First-principles data

MS2 predicts that HfTaSi (Ima2) has a density of states within about 0.2 eV of the Fermi energy of 0.520 states/eV per atom and a relative total energy (P4/nmm phase taken as zero) of 6.30 meV/atom.

MACE-MPA-0 (machine-learned potential) gives AgRh2Si (P4/mmm) a B_0 of 149 GPa.

r²SCAN gives W5Mo4 (I4/mmm) (-2% biaxial strain in the (100) plane) a c of 3.098 angstrom, a ρ_calc of 15.63 g/cm³, a mean distance to the closest neighbouring atom of 2.712 angstrom, a smallest first-neighbour distance of molybdenum of 2.711 angstrom, a distance from molybdenum to the furthest atom in its first coordination sphere of 2.717 angstrom and an ε_zz (z normal to the (100) plane) of 1.455 %.

GW (G0W0@r²SCAN) predicts that ordered CdGe0.5Si0.5N2 (I-4) has a computed minimum vertical band gap of 2.920 eV.

mBEEF predicts that Mn2CSb (P63/mmc) has an atomic volume of 13.3 A^3/atom.

PET-OMat-S (machine-learned potential) predicts that SrMnCuP2 (I-4m2) (remark: not the ground state) has a formation energy of -0.66 eV/atom.

vdW-DF3-opt2 gives TiMoSb (I4mm) a density of states within about 0.2 eV of the Fermi energy of 0.930 states/eV per atom and an average band velocity magnitude at E_F of 3.471 10⁵ m/s.

mTASK gives In2HfN3 (P-3m1) a density of states within about 0.2 eV of the Fermi energy of 0.268 states/eV per atom.

LDA predicts that zirconium carbide (ZrC) (P6/mmm) has an atomic volume of 13.1 A^3/atom. In the lab, ZrC (Fm-3m) shows a volume of 12.98 Å³/atom (298 K, diffraction).

r²SCAN+D4 predicts that Mg2C (Fm-3m) has a computed E_gap of 1.12 eV.

LDA gives ordered Ta0.5Nb0.5W (Fm-3m) a formation energy of -0.08 eV/atom.

LDA+U+SOC gives Hf2PdAg (P4/mmm) a computed E_gap of 0.00 eV.

PET-OMat-S (machine-learned potential) gives Cu3RhAl4 (Cmmm) a formation energy of -0.44 eV/atom.

PET-OMAD-S (machine-learned potential) predicts that HfZrCS (P-6m2) has a C44 of 140.1 GPa, a Hill-averaged Poisson ratio of 0.224, a longitudinal wave speed c_L in a polycrystal of 5.968 km s⁻¹, a polycrystalline shear wave velocity of 3.558 km s⁻¹ and a θ_D from the mean sound velocity of 478.0 K.

HSE06 gives Rb2Li2OBr2 (I4/mmm) a computed E_gap of 3.32 eV.

PBEsol gives MnReAl10 (Imm2) a B_0 of 129 GPa.

rVV10 predicts that Al2TeS4 (C2/m) has a formation energy of -0.85 eV/atom.

PET-OMAD-S (machine-learned potential) predicts that Zr4AlGe (I422) has an arithmetic mean of the Voigt and Reuss shear moduli of 51.65 GPa, an E_VRH of 131.6 GPa, a C11 of 154.0 GPa, a C12 of 61.97 GPa, a C13 of 74.40 GPa and a C33 of 144.9 GPa.

G0W0+BSE predicts that TiZrO4 (Pmc21) has a binding energy of the first direct exciton of 1.128 eV, an energy of the lowest optically active exciton of 4.110 eV and a BSE refractive index at 589 nm of 1.918. Experimentally, TiZrO4 (Pbcn) has a refractive index of 2.2 (film, at 500 nm).

r²SCAN gives ordered Al1.5Ga0.5NAs (Cmm2) a minimum optical phonon frequency ω_min at the Γ point (imaginary modes negative) of 115.9 1/cm.

PBEsol predicts that ordered Sr0.5Ca0.5AgP (P-3m1) has an atomic volume of 21.3 A^3/atom.

r²SCAN predicts that Au2AgPd2Sn (P-4m2) (on the lattice of Au2AgIn2Sn) has a density of states within about 0.2 eV of the Fermi energy of 0.467 states/eV per atom, a direction-averaged ω_p of 4.160 eV, a basal-plane Drude plasma energy ħω_p of 4.235 eV, a bare c-axis plasma frequency ω_p,c of 4.006 eV, a mean ρ_0 × λ over crystal directions of 17.15 10⁻¹⁶ Ω m² and a resistivity–mean free path product in the basal plane of 17.11 10⁻¹⁶ Ω m².

PBEsol+SOC gives VNi (Pm-3m) a density of states within about 0.2 eV of the Fermi energy of 1.708 states/eV per atom, a largest single-site spin moment (m_max) of 0.749 μB and a magnitude of the largest atomic orbital magnetic moment of 0.014 μB.

HSE06 predicts that gray antimony (Sb) (-1.5% biaxial strain in the (10-10) plane) has a density of states within about 0.2 eV of the Fermi energy of 0.051 states/eV per atom, an elastic strain energy of 2.722 meV/atom and an average in-plane normal stress (+ tensile, − compressive) of -0.884 GPa.

AM05 predicts that Ti4Pt4In2BiSb (I-4) (+4.5% uniaxial strain along [110]) has a computed minimum vertical band gap of 0.567 eV.

vdW-DF-cx gives 1T-niobium diselenide (P-3m1) (-0.75% uniaxial strain along [1-100]) a minimum optical phonon frequency ω_min at the Γ point (imaginary modes negative) of 141.6 1/cm.

BLYP predicts that AgInTe2O8 (C2/m) has a computed E_gap of 0.45 eV.

PBEsol gives AlSbF6 (C2/m) an atomic volume of 15.0 A^3/atom.

HSE06 predicts that Ta4HfNb3C4 (P1) has a computed E_gap of 0.00 eV.

rMS-RPBEl gives TiSiC2 (P63mc) (-1.5% biaxial strain in the (10-10) plane) a computed minimum vertical band gap of 1.177 eV.

r²SCAN gives Cu2NiO2 (P-3m1) an atomic volume of 9.8 A^3/atom.

PBEsol gives Ac2SeSBr2 (P-4m2) an atomic volume of 31.8 A^3/atom.